How well do first-principles methods describe Li14P2N6O3 (P-3)?

Lattice constant c: measured: 8.085 Å (powder X-ray diffraction) | calculated: r²SCAN 7.948 Å
Lattice constant a: measured: 5.688 Å (powder X-ray diffraction) | calculated: r²SCAN 5.622 Å